Computed values

Calculations on a (110)-oriented TiTaW2 surface (F-43m) (9.0 Å film) with HSE12s+SOC yield a work function of 4.80 eV.
Calculations on Ta3AlC2 (P63/mmc) with DFT-PBEsol yield a density of states within about 0.4 eV of the Fermi level of 0.198 states/eV per atom.
Calculations on Rb2Li2STe (P4mm) with DFT-PBEsol yield a bulk modulus of 23 GPa.
With DFT-r2SCAN, we obtain for a (100)-oriented CsK2OsO4 surface (I-4m2) (6.4 Å film) an electron affinity of 2.36 eV.
With DFT-PBEsol, we obtain for V5Sb4 (I4/m) an energy of formation of -0.17 eV/atom.
With DFT-r2SCAN, we obtain for the (11-20) surface of Cd5STe4 (R3m) (9.0 Å film) a surface energy of 0.24 J/m2.
With DFT-HSE06, we obtain for TiTaCo2Al4 (Pmm2) a density of states within about 0.4 eV of the Fermi level of 0.263 states/eV per atom.
With r2SCAN+D3(BJ), we obtain for a two-dimensional crystal of bismuth selenobromide (BiSeBr) (P63mc) (2 layers) a calculated smallest direct gap of 1.746 eV. In the lab, BiSeBr (Pnma) shows a smallest direct gap of 1.54 eV (film, room-temperature photoluminescence peak).
Calculations on Pd3AuTe8 (C2/m) with WC yield a density of states within about 0.4 eV of the Fermi level of 0.514 states/eV per atom.
With DFT-PBEsol, we obtain for a (100)-oriented YGe3 surface (Cmcm) (4.0 Å film) (remark: doubtful) a density of states within about 0.2 eV of the Fermi level of 0.579 states/eV per atom.
Calculations on a neutral H interstitial in Sc2HfRu3 (P4/mmm) (24-atom cell, from the pure elements) with r2SCAN+SOC yield a defect formation energy of -0.81 eV.
With vdW-DF3-opt2, we obtain for a neutral oxygen interstitial defect in Sc2Se (P-3m1) (27-atom cell) a density of states within about 0.4 eV of the Fermi level of 1.012 states/eV per atom.
Calculations on a neutral Cu vacancy in YCu4Ga8 (C2/m) (26-atom cell, from the pure elements) with r2SCAN+D3(BJ) yield a defect formation energy of 0.22 eV.
With DD-r2SCANH, we obtain for sulfur at the oxygen position in KTlO2 (R-3m) (1 in 26) a calculated widest gap near the Fermi level of 2.763 eV and a calculated gap between filled and empty levels of 2.763 eV.
Calculations on a (010)-oriented Ti2CoNiSi2 surface (Pmc21) (13.8 Å film) with DFT-r2SCAN yield a mean distance to the nearest neighbour of 2.359 Å, a distance between the film's outermost nuclei of 12.43 Å and a shortest distance between two atoms of 2.227 Å.
With SevenNet-l3i5+D3(BJ) (machine-learned potential), we obtain for a neutral zinc-site vacancy (site 4 of 4) in MgCdZn4Te6 (P1) (36-atom cell, from the pure elements) a defect formation energy of 1.43 eV.
Calculations on a (100)-oriented Mg2IrZn2 surface (C2/c) (9.1 Å film) with DFT-PBEsol yield a work function of 2.78 eV.
With DFT-r2SCAN, we obtain for C substituting for S (site 4 of 5) in 15R-ZnS (R3m) (5% C) a lattice constant a of 3.769 Å, a lattice constant c of 46.72 Å, a mean distance from the doped site to its 4 nearest neighbours of 2.029 Å and a change in volume per atom of -2.142 %.
With HSE12s, we obtain for a (010)-oriented Sr2CaAu surface (Pnma) (10.3 Å film) a work function of 2.58 eV.
Calculations on kyanite (Al2SiO5) with DD-r2SCANH yield a calculated widest gap near the Fermi level of 9.934 eV and a calculated gap between filled and empty levels of 9.934 eV. When it is measured, the band gap is 9.4 eV (kyanite, 300 K, normal-incidence specular reflectance).
Calculations on a neutral antimony-site vacancy (4-fold site) in Sr2LaRh4Sb3 (P-4m2) (30-atom cell) with DFT-PBEsol yield a density of states within about 0.4 eV of the Fermi level of 0.693 states/eV per atom.
Calculations on the (110) surface of CsKAgSb (Ama2) (5.1 Å film) with DFT-r2SCAN yield a mean distance to the nearest neighbour of 3.101 Å, a distance between the film's outermost nuclei of 4.309 Å and a shortest distance between two atoms of 2.596 Å.
With DFT-r2SCAN, we obtain for a neutral iron-site vacancy in Fe2Co (I4/mmm) (27-atom cell) (remark: doubtful) a net spin moment of the cell of 63.32 μB.
With DFT (LDA), we obtain for InS2 (C2/m) a volume of 21.5 Å³/atom.